* Sc2ZnSiO6 in P21/c: GGA-PBEsol volume 9.6 A^3/atom
* ilmenite-type manganese metagermanate in R-3: GGA-PBE calculated band-gap energy 1.18 eV
* Na5PH2 in P4/mmm: PET-OMat-S+D3(BJ) (machine-learned potential) elastic constant C11 42.30 GPa, elastic constant C12 5.92 GPa, elastic constant C13 2.63 GPa, elastic constant C33 10.38 GPa, elastic constant C44 -8.83 GPa
* L12 YAl3 in Pm-3m: GGA-PBEsol elastic constant C44 67.44 GPa, νH 0.182, isotropic aggregate VP 6.708 km s⁻¹, speed of sound (shear waves, polycrystal) 4.181 km s⁻¹, ΘD (elastic) 515.6 K
* γ-magnesium orthogermanate, +1% (110) biaxial strain: rigid-ion Morse (force field) energy relative to the unstrained structure 2.057 meV atom⁻¹, mean in-plane stress σ∥ (positive = tensile) 3.113 GPa
* PdNiSi2 in P21, -0.75% strain applied along the [001] axis: GGA-PBEsol (remark: doubtful) mean lateral strain ε_lat 0.267 %
* CaSrSn2O6 in P4/mmm, at 1.5 GPa: HSE06@PBE calculated Eg (direct) 4.429 eV
* PbMgSSe in Pmm2: PET-OMat-S (machine-learned potential) (remark: without LO-TO splitting) ω_max(Γ) 297 cm⁻¹
* MgCdZn3S5 in R3m: MACE-MPA-0+D3(BJ) (machine-learned potential) elastic constant C44 18.14 GPa
* KBiHf2O6 in Amm2, -1.5% (100) biaxial strain: PET-OMat-S (machine-learned potential) volume 14.1 A^3/atom
* SnCuPF in P4/mmm, [001], [100] shear strain component = +1.5%: GGA-PBE mean nearest-neighbor separation 2.264 Å, shortest center-to-vertex distance in the Sn coordination polyhedron 2.264 Å, distance from tin to the furthest atom in its first coordination sphere 2.264 Å
* Na2ZnCrF7 in Imma: PBE+U volume 13.3 A^3/atom
* Ga2NAs in Cm, +1% biaxial strain in the (001) plane, other dimensions held: r2SCAN+D4 DOS within ~0.4 eV of EF 0.054 states/eV per atom
* Co5Pd in Amm2, +1.5% biaxial strain in the (001) plane: MEAM (force field) energy relative to the unstrained structure 6.358 meV atom⁻¹, mean in-plane stress σ∥ (positive = tensile) 5.570 GPa
* RuFeIn2 in P4/mmm, at 6 GPa: GGA-PBE lattice constant a 3.207 Å, c 6.168 Å, crystal density 10.12 g/cm³, mean nearest-neighbor separation 2.738 Å, average distance from the In site to its 14 nearest neighbors 2.924 Å
* ordered BaSn0.5Ge0.5Se2, ultrathin sheet: DFT-LDA (remark: doubtful) CBM depth below vacuum 2.89 eV
* K5PS4Cl2 in Amm2: PET-OMAD-S (machine-learned potential) lowest zone-center optical phonon frequency (negative if imaginary) 44.72 cm⁻¹
* CuPt-ordered Ga0.5Al0.5As in R3m, +2% (0001) biaxial strain: GFN1-xTB (tight binding) energy relative to the unstrained structure 6.623 meV atom⁻¹, mean in-plane stress σ∥ (positive = tensile) 2.254 GPa
* ordered CsAgBr2.5I0.5 in Fmm2: PET-OMat-S (machine-learned potential) bulk modulus B0 11 GPa
* PbGeSi2O8 in C2/m: SevenNet-0 (machine-learned potential) lowest zone-center optical phonon frequency (negative if imaginary) 77.68 cm⁻¹
* Zr3HfO8 in Pmm2: r²SCAN lattice constant a 3.593 Å, unit-cell edge length b 7.184 Å, c 5.212 Å, crystal density 7.160 g/cm³, mean nearest-neighbor separation 2.068 Å, shortest center-to-vertex distance in the O coordination polyhedron 2.058 Å
* In2PAs in P-4m2: PET-OMAD-S (machine-learned potential) (remark: without LO-TO splitting) ω_max(Γ) 297 cm⁻¹
* Sn2Si4CGe5 in P3m1: PET-OMat-S (machine-learned potential) volume 22.3 A^3/atom
* bcc Fe in Im-3m: GGA-PBEsol DOS within ~0.2 eV of EF 0.938 states/eV per atom, average Fermi velocity 4.126 10⁵ m/s, spin polarization near EF 46.64 %, G_Hill 105.3 GPa, E_Hill 273.9 GPa, elastic constant C11 329.8 GPa; vs measured: shear modulus = 81.6 GPa (293 K), Young's modulus = 212 GPa (polycrystal, 293 K, flexural resonance), C11 = 241 GPa (α, 298 K)